In the lab, LaNbO4 (C2/c) shows an optical gap of 4.35 eV (from a fit that allows for excitons, at an unstated temperature, by diffuse reflectance, on a powder).
Q: What does r2SCAN+rVV10+SOC give for the (101) surface of scheelite LaNbO4 (4.9 Å slab)?
A: The calculated minimum direct energy gap is 4.866 eV.

Q: What does DFT (PBEsol) give for the (010) surface of Ga2Al2AsSb3 (Cm, monoclinic) (8.5 Å slab)?
A: The calculated minimum direct energy gap is 1.068 eV.

Q: What does HSE06 hybrid DFT give for the (11-20) surface of Ba2AuO2I (R-3m) (10.8 Å film)?
A: The calculated minimum direct energy gap is 3.083 eV.

Q: What does HSE06 hybrid DFT give for the (11-20) surface of SrAg2SeTe (P3m1, trigonal) (4.5 Å slab)?
A: The calculated minimum direct energy gap is 2.256 eV.

Task: estimate the HSE06 hybrid DFT result for RuSeTe (P2_13, cubic).
Answer: calculated minimum direct energy gap 1.498 eV

Q: What does HSE06 hybrid DFT give for a (100) film of InAl2P2As (~8 Å thick, indexed on the ordered crystal's axes, outermost As replaced by N)?
A: The calculated minimum direct energy gap is 1.135 eV.

Q: What does sX-LDA give for the (11-20) surface of Na2ZrTeO6 (R-3, rhombohedral) (11.1 Å slab)?
A: The calculated minimum direct energy gap is 3.816 eV.

Task: estimate the r2SCAN+rVV10 result for a sheet of PbGeI4 (C2/m, monoclinic) (N = 2 layers).
Answer: calculated minimum direct energy gap 2.620 eV

Task: estimate the HSE06 hybrid DFT result for ZrTiNi2Ge2 (R3m, rhombohedral).
Answer: calculated minimum direct energy gap 1.450 eV

Task: estimate the GW (G₀W₀@r2SCAN) result for GeBi2Se4 (R3m, rhombohedral).
Answer: calculated minimum direct energy gap 0.471 eV

Experimentally, bulk CdTe (zincblende, F-43m) has a band gap of 1.4 eV.
Q: What does HISS+SOC give for the (010) surface of CdTe (Pbca, orthorhombic) (18.4 Å slab)?
A: The calculated minimum direct energy gap is 2.047 eV.

Task: estimate the r2SCAN meta-GGA result for a sheet of Bi2O2BrI (P4mm, tetragonal) (N = 2 layers).
Answer: calculated minimum direct energy gap 2.312 eV

Task: estimate the HSE06+D3 result for a sheet of GaSeF (Pnnm) (1 layer).
Answer: calculated minimum direct energy gap 4.201 eV

In the lab, WS2 (R3m) shows a smallest direct gap of 2.06 eV (3R, 77 K, A exciton transition energy, exciton binding not added).
Q: What does HSE06+D3(BJ) give for rhombohedral WS2?
A: The calculated minimum direct energy gap is 2.328 eV.

Q: What does PBEsol+D3 give for the (100) surface of InGa2As2Sb (Imm2) (6.3 Å film)?
A: The calculated minimum direct energy gap is 0.713 eV.

Task: estimate the BLYP result for the (100) surface of KNaMoO2F4 (P4/nmm) (9.0 Å film).
Answer: calculated minimum direct energy gap 1.504 eV

Q: What does SCAN+rVV10 give for the (11-20) surface of KClF2 (R-3m, rhombohedral) (10.8 Å slab)?
A: The calculated minimum direct energy gap is 3.774 eV.

Q: What does LAK give for the (11-20) surface of InAlPSb (P3m1, trigonal) (8.5 Å slab)?
A: The calculated minimum direct energy gap is 1.768 eV.

Task: estimate the BEEF-vdW result for a (10-11) film of AlP3 (thickness ~10 Å, In replacing the outermost Al atoms).
Answer: calculated minimum direct energy gap 1.186 eV

Task: estimate the r2SCAN+SOC result for the (10-10) surface of Rb2NaIrBr6 (P-3m1, trigonal) (6.4 Å slab).
Answer: calculated minimum direct energy gap 1.928 eV

Task: estimate the EV93 result for the (100) surface of Cd3S2Te (Imm2, orthorhombic) (8.5 Å slab).
Answer: calculated minimum direct energy gap 1.981 eV

Measurements on bulk CdSiP2 (I-42d) find a smallest direct gap of 2.71 eV (300 K, reflectance spectra).
Q: What does HSE06 hybrid DFT give for the (110) surface of CdSiP2 (I-42d, tetragonal) (6.0 Å slab)?
A: The calculated minimum direct energy gap is 1.230 eV.

When bulk Ca2V2O7 (P-1) is measured, the band gap is 2.67 eV (powder, UV-visible absorption edge).
Q: What does PBEsol+U give for the (110) surface of Ca2V2O7 (C2/m) (16.7 Å film)?
A: The calculated minimum direct energy gap is 3.459 eV.

Task: estimate the HSE06 hybrid DFT result for the (010) surface of Sr3In2As4 (C2/m, monoclinic) (8.7 Å slab).
Answer: calculated minimum direct energy gap 1.079 eV

Task: estimate the HISS result for Mg3SSe2 (Immm).
Answer: calculated minimum direct energy gap 3.415 eV

Q: What does revTPSS give for the (11-20) surface of CsTlO2 (R-3m, rhombohedral) (7.1 Å slab)?
A: The calculated minimum direct energy gap is 1.960 eV.

Q: What does DFT (PBEsol) give for Li3SbO4 (P2/c, monoclinic)?
A: The calculated minimum direct energy gap is 3.246 eV.

Task: estimate the HSE06 hybrid DFT result for the (11-20) surface of Al2PAs (P-6m2) (9.1 Å film).
Answer: calculated minimum direct energy gap 1.681 eV

Q: What does DFT (PBEsol) give for the (001) surface of MgY2F8 (C2/m, monoclinic) (4.3 Å slab)?
A: The calculated minimum direct energy gap is 7.372 eV.

Q: What does r2SCAN+rVV10 give for a sheet of SnPO3F (P21/c) (1 layer)?
A: The calculated minimum direct energy gap is 4.283 eV.

Q: What does HISS give for the (11-20) surface of KAsF6 (R-3m) (3.7 Å film)?
A: The calculated minimum direct energy gap is 9.852 eV.

Q: What does HSE12 give for the (010) surface of In2AlAs2Sb (Cm) (10.8 Å film)?
A: The calculated minimum direct energy gap is 1.849 eV.